DFT results

According to HSE06 hybrid DFT, Sc2CuGa3 [#156] (remark: without LO-TO splitting) has a highest phonon wavenumber at q = 0 (without LO–TO splitting) of 272 cm⁻¹.

According to HSE06 hybrid DFT, Al3In3N3P2As [#1] (on the lattice of Al3Ga3N3P2As) has a calculated lowest direct band-gap energy E_dir of 0.574 eV.

At the DFT-LDA level, Co2In [#194] shows a density of states N(E) averaged over approximately EF ± 0.2 eV of 2.048 states/eV per atom, a degree of spin polarisation around EF of -70.32 % and a max. atomic spin moment ms of 1.489 Bohr magnetons.

At the SevenNet-0 (machine-learned potential) level, Ba2Mg2PBiO [Cm] shows a V/N of 28.2 Å³/atom.

At the r2SCAN meta-GGA level, Zr3As [#82] shows a mass per unit volume of 6.936 g/cc, a mean distance to the closest neighbouring atom of 2.777 Å, a lattice parameter along the a axis of 11.08 Å, a cell parameter along the c axis of 5.441 Å and an average As-site bond length (9 nearest neighbors) of 2.847 Å.

At the PET-OMat-S (machine-learned potential) level, monoclinic Pt3Si (-1% biaxial strain in the (100) plane) shows a ΔE vs. the undeformed cell of 2.528 meV per atom and an avg. in-plane stress (+ = tension) of -2.605 GPa.

At the GFN1-xTB (tight binding) level, SiC [#156] (+2% biaxial strain in the (11-20) plane, other dimensions held) shows an electron effective mass of 0.62 m0. In the lab, unstrained SiC (α, wurtzite, P63mc) shows an electron mass of 0.6 m_e.

According to DFT (PBEsol), Sn3Si2C3 [Fmm2] has a density of states N(E) averaged over approximately EF ± 0.2 eV of 0.510 states/eV per atom.

According to HSE06 hybrid DFT, W4CuAgGa2 [#6] (+3% biaxial strain in the (001) plane) has a calculated energy band gap of 0.00 eV.

At the r2SCAN meta-GGA level, YTa7O19 [#188] (+1.5% biaxial strain in the (0001) plane) shows a lowest Γ-point phonon frequency excluding acoustic modes (imaginary reported as negative) of 39.85 cm⁻¹, an average ε∞ of 5.072, a static refractive index n(0) averaged over directions of 2.252 and a refractive index difference ne − no of 0.035.

At the HSEsol level, MnFe2SiGe [#51] shows a total magnetic moment per atom of 1.70 μ_B/atom.

At the WC level, HfTaF6 [#225] (remark: doubtful: a missing or small moment may come from starting with too little spin, or none) shows a lowest Γ-point phonon frequency excluding acoustic modes (imaginary reported as negative) of 92.91 cm⁻¹.

According to HSE06+D3, ordered Ga0.625Al0.375Se0.625S0.375 [#156] (+1.5% uniaxial strain along [1-100]) has a calculated energy band gap of 1.83 eV.

According to PET-MAD-S 1.6 (machine-learned potential), CsSiH [P21/m] has a lowest Γ-point phonon frequency excluding acoustic modes (imaginary reported as negative) of 48.40 cm⁻¹.

At the HSE06@PBE level, defect chalcopyrite HgGa2Se4 shows a calculated energy band gap of 1.77 eV. In the lab, it shows a band gap of 1.95 eV (300 K, unpolarized, optical absorption).

According to HSE06 hybrid DFT, Sc4Au3Zn [P4/mmm] (remark: doubtful: it includes the strain energy of another functional's geometry) has a formation energy of -0.74 eV/atom.

According to SOGGA, SrMnNiGe2 [#22] (F222 order) has a calculated energy band gap of 0.00 eV.

According to DFT (PBEsol), Sc6WO12 [#148] has a V/N of 11.2 Å³/atom. When it is measured, the volume is 11.64 Å³/atom (diffraction).

At the SevenNet-l3i5 (machine-learned potential) level, Ni5SnP [#123] shows a formation energy of -0.37 eV/atom.

At the WC level, AuVS2 [#166] (at 15 GPa) shows a V/N of 14.7 Å³/atom. As measured, AuVS2 (P63/mmc) at ambient pressure has a volume of 16.49 Å³/atom (diffraction).

According to PET-OMat-S (machine-learned potential), MnRh2WO8 [Cmmm] (-3.6% biaxial strain in the (100) plane) has a V/N of 10.7 Å³/atom.

According to SevenNet-0+D3(BJ) (machine-learned potential), CClN [#160] has an elastic stiffness c11 of 11.51 GPa, an elastic stiffness c12 of 6.38 GPa, an elastic stiffness c13 of -0.37 GPa, an elastic stiffness c33 of 78.08 GPa and an elastic stiffness c44 of 1.07 GPa.

According to MACE-MPA-0 (machine-learned potential), CoCu2Al4 [#12] has a formation energy of -0.14 eV/atom.

At the r2SCAN meta-GGA level, NbCr3C2N2 [#12] shows an average Nb-site bond length (6 nearest neighbors) of 2.161 Å.